Computed values

## Ni (Fm-3m)
optB86b-vdW results
C12: 171.3 GPa
C44: 134.9 GPa
maximum atom-resolved spin moment: 0.615 μB
experiment: C12 = 154.9 GPa (fcc, 298 K), C44 = 125 GPa (single crystal, 300 K), ordered moment = 0.6 μB (fcc, for Ni, 0 K, neutron diffraction)

## bcc Fe (Im-3m)
PBEsol results
C12: 178.5 GPa
C44: 131.4 GPa
maximum atom-resolved spin moment: 2.140 μB
polycrystalline Poisson's ratio ν (Hill average): 0.301
polycrystalline P-wave velocity: 6.609 km s⁻¹
polycrystalline transverse sound velocity: 3.529 km s⁻¹
experiment: C12 = 134.6 GPa (α, bcc, single crystal, 300 K), C44 = 118 GPa (single crystal, 300 K), ordered moment = 2.2 μB (for Fe, polarized neutron diffraction), Poisson's ratio = 0.28 (α, 293 K), longitudinal speed of sound = 5950 m/s, or 5.95 km/s (293 K), transverse speed of sound = 3230 m/s (from measured elastic properties)

## Co (Fm-3m)
PBEsol results
C12: 201.2 GPa
C44: 167.4 GPa
maximum atom-resolved spin moment: 1.587 μB
polycrystalline Poisson's ratio ν (Hill average): 0.295
polycrystalline P-wave velocity: 6.550 km s⁻¹
polycrystalline transverse sound velocity: 3.535 km s⁻¹
experiment: C12 = 160 GPa (298 K), C44 = 92 GPa (298 K), Poisson's ratio = 0.337 (β (fcc), 298 K); Co (P63/mmc): longitudinal speed of sound = 5.73 km/s (298 K), transverse speed of sound = 3000 m/s; Co (cubic close-packed (fcc), nanocrystalline, Fm-3m): ordered moment = 1.8 μB (film, 21.6 nm, for Co, 300 K, SQUID magnetometry)